Calculated properties

| Compound | Symmetry | System | observed | Functional | Remark | Result |
|---|---|---|---|---|---|---|
| Ga<sub>2</sub>AlN<sub>2</sub>As | P3m1 | uniaxial [11-20] strain of +3.6% | - | DFT-LDA | - | density of states within about 0.2 eV of the Fermi energy 0.146 states/eV per atom |
| Hf<sub>3</sub>Nb<sub>3</sub>C<sub>4</sub> | P3m1 | under 7.5 GPa pressure | - | DFT (PBE) | - | density of states within about 0.2 eV of the Fermi energy 0.479 states/eV per atom |
| HfTi3O8 | C222 | +2.25% uniaxial strain along [100], other dimensions held | - | DFT (PBEsol) | - | mean nearest-neighbour (NN) spacing 1.958 Å; shortest Ti–X distance (X in the first shell) 1.932 Å; longest center-to-vertex distance in the Ti coordination polyhedron 2.047 Å |
| Li<sub>2</sub>Cu<sub>2</sub>TiS<sub>4</sub> | I-42m | - | - | DFT (PBEsol) | doubtful: it includes the strain energy of another functional's geometry | formation energy from the elements -0.92 eV per atom |
| SnSi<sub>6</sub>Ge<sub>7</sub> | R3m | - | - | GFN1-xTB (tight binding) | - | lowest Γ-point phonon frequency excluding acoustic modes (imaginary reported as negative) 28.25 cm⁻¹ |
| Cd2BiAsS6 | P-31c | - | - | DFT (PBE) | - | configurational energy relative to the ordered P-31m structure containing 67% unlike pairs -5.054 meV per atom |
| Zn<sub>5</sub>S<sub>3</sub>SeTe | Imm2 | (001) in-plane biaxial strain of -1.5%, no out-of-plane cell relaxation | - | PET-OMAD-S (machine-learned potential) | - | elastic strain energy 4.623 meV per atom; mean in-plane stress σ<sub>∥</sub> (positive = tensile) -2.385 GPa |
| Cu<sub>2</sub>Mn<sub>2</sub>AsPb | P4mm | - | - | DFT (PBEsol) | - | density of states within about 0.2 eV of the Fermi energy 0.477 states/eV per atom; spin polarisation in the vicinity of the Fermi level -30.79 %; largest atomic spin magnetic moment 3.692 μB |
| CdSn3O4 | - | sheet, on the lattice of MgSn3O4 | - | DFT (PBEsol) | doubtful | CBM effective mass 2.65 m0 |
| SnSiO4 | P21/c | - | - | DFT (PBEsol) | - | volume per atom 9.8 Å³/atom |
| wurtzite ZnTe | P63mc | - | ZnTe (P63mc): band gap = 2.3 eV (nanostructure, micro-photoluminescence of single nanowires at room temperature) | HSE06@PBE | - | calculated energy band gap 2.26 eV |
| MoSn<sub>2</sub>Se<sub>6</sub> | R-3 | in the unit cell of MoSn<sub>2</sub>S<sub>6</sub> | - | rev-vdW-DF2 | - | mean nearest-neighbour (NN) spacing 2.556 Å; average distance from the Se site to its 3 nearest neighbors 2.641 Å |
| ZrMoSiGe | Pmmm | under 6 GPa pressure | - | rSCAN | - | density of states within about 0.2 eV of the Fermi energy 0.506 states/eV per atom; average electron speed at the Fermi level 5.873 10⁵ m/s |
| SrAg<sub>2</sub>Si<sub>2</sub> | I4/mmm | - | - | DFT (r2SCAN) | - | formation energy from the elements -0.31 eV per atom |
| GeBiSbTe4 | - | 2D sheet | - | GLLB-SC | - | direction-averaged hole mass m<sub>h</sub> (harmonic mean) 0.432 m0 |
| Sn<sub>2</sub>ScTaO<sub>6</sub> | Fm-3m | under 5 GPa pressure | - | DFT (r2SCAN) | - | volume per atom 13.0 Å³/atom |
| hexagonal diamond Si | P6<sub>3</sub>/mmc | uniaxial [0001] strain of +2.4% | - | DFT (r2SCAN) | - | lowest Γ-point phonon frequency excluding acoustic modes (imaginary reported as negative) 118.4 cm⁻¹ |
| GeSiO4 | P21 | - | - | DFT (PBEsol) | - | average distance from the Ge site to its 4 nearest neighbors 1.739 Å |
| rhombohedral Bi | R-3m | - | volume = 35.38 Å³/atom (diffraction) | PET-OMat-S (machine-learned potential) | - | volume per atom 36.7 Å³/atom |
| YRu<sub>3</sub>GaBi | P-6m2 | - | - | DFT (PBE) | doubtful | spin polarisation in the vicinity of the Fermi level -17.28 % |
| CdZnSe<sub>2</sub> | P3m1 | - | - | TPSS | - | direction-averaged hole mass m<sub>h</sub> (harmonic mean) 0.261 m0 |
| TaSi3C4 | P3m1 | +1.6% uniaxial strain along [11-20] | - | DFT (PBEsol) | - | density of states within about 0.4 eV of the Fermi energy 0.154 states/eV per atom; elastic strain energy 3.058 meV per atom; uniaxial stress (tension positive) 5.836 GPa |
| Ca<sub>3</sub>Ga<sub>8</sub> | Immm | -1% (001) biaxial strain | - | PET-OMat-S (machine-learned potential) | - | elastic strain energy 1.274 meV per atom; mean in-plane stress σ<sub>∥</sub> (positive = tensile) -0.902 GPa |
| CoCl<sub>2</sub> | - | 2D form, strained +3.6% along both in-plane axes | - | MACE-MPA-0 (machine-learned potential) | - | elastic strain energy 15.95 meV per atom; average in-plane stress (tensile positive) 1.871 N/m |